Simulation summary

r2SCAN meta-GGA run on AlGa3P2Sb2 (R3m, rhombohedral), (11-20) face, 10.2 Å thin film finished: valence band maximum below the vacuum level = 5.03 eV
N12 run on Cs4TlCl5 (I4), (110) surface, 22.7 Å film finished: valence band maximum below the vacuum level = 4.84 eV
HSE06 hybrid DFT run on Ag2GeS4Sb (Pmn2_1, orthorhombic), (110) face, 10.3 Å thin film finished: valence band maximum below the vacuum level = 5.40 eV
r2SCAN+rVV10 run on Co2Ge3O8 (C2/m), (100) surface, 9.5 Å film (remark: doubtful: the cells may be in different spin or electronic states, so their differences needn't come from the stated change) finished: valence band maximum below the vacuum level = 4.95 eV
HISS run on Pb3SeSn2Te4 (I4/mmm, tetragonal), (100) face, 4.5 Å thin film finished: valence band maximum below the vacuum level = 5.21 eV
HISS run on GaInSSe (P3m1, trigonal), freestanding sheet, 2 ML (remark: doubtful) finished: valence band maximum below the vacuum level = 6.61 eV
DFT (PBEsol) run on PdZnF6 (R-3), (11-20) surface, 10.0 Å film finished: valence band maximum below the vacuum level = 8.53 eV
MS-PBEl run on IKO6Pt (P312, trigonal), (11-20) face, 7.8 Å thin film finished: valence band maximum below the vacuum level = 6.16 eV
DFT (PBEsol) run on rutile O2Ti (P4_2/mnm, tetragonal), (001) face, 7.4 Å thin film finished: valence band maximum below the vacuum level = 5.70 eV; vs measured: ionisation energy 7.57 eV (single crystal, (001) face, UPS work function plus XPS valence-band edge)
TASK run on As2O3, freestanding sheet finished: valence band maximum below the vacuum level = 6.31 eV
SCAN run on O2Zr, (001)-oriented film, thickness t ≈ 8 Å finished: valence band maximum below the vacuum level = 7.46 eV
r2SCAN meta-GGA run on BaZnSe2 (Pnma), (001) surface, 7.6 Å film finished: valence band maximum below the vacuum level = 4.92 eV
DFT (PBEsol) run on Pb3SSe3Sn (Cm, monoclinic), (010) face, 6.4 Å thin film finished: valence band maximum below the vacuum level = 4.39 eV
N12-SX run on Bi3PS3 (P2_1/m, monoclinic), (010) face, 4.1 Å thin film finished: valence band maximum below the vacuum level = 5.45 eV
HISS+SOC run on GeI4Pb (C2/m, monoclinic), freestanding sheet, 1 ML finished: valence band maximum below the vacuum level = 6.76 eV
vdW-DF-cx run on FO3PSn (P2_1/c, monoclinic), freestanding sheet, 2 ML finished: valence band maximum below the vacuum level = 6.62 eV
DFT (PBEsol) run on Pb3Se3SnTe (P4mm, tetragonal), (110) face, 6.3 Å thin film finished: valence band maximum below the vacuum level = 3.95 eV
HSE06 hybrid DFT run on NiPSe3 (C2/m, monoclinic), freestanding sheet, 1 ML (remark: not the ground state) finished: valence band maximum below the vacuum level = 5.75 eV
TM run on AlNaSe2 (C2/m, monoclinic), (001) face, 5.6 Å thin film finished: valence band maximum below the vacuum level = 6.19 eV
DFT (PBEsol) run on K2S3 (Cmc2_1, orthorhombic), (100) face, 14.3 Å thin film finished: valence band maximum below the vacuum level = 4.78 eV
HSE06 hybrid DFT run on Mo2SSeTe2, freestanding sheet (remark: doubtful) finished: valence band maximum below the vacuum level = 5.53 eV
HSE06 hybrid DFT run on PtS2SnTe2 (Imm2, orthorhombic), (010) face, 7.8 Å thin film finished: valence band maximum below the vacuum level = 5.49 eV
DFT (PBEsol) run on GaIn2P2Sb (Imm2, orthorhombic), (010) face, 18.8 Å thin film finished: valence band maximum below the vacuum level = 4.62 eV
rVV10 run on Hf2S8SnTi (C2/m, monoclinic), freestanding sheet, 2 ML finished: valence band maximum below the vacuum level = 6.52 eV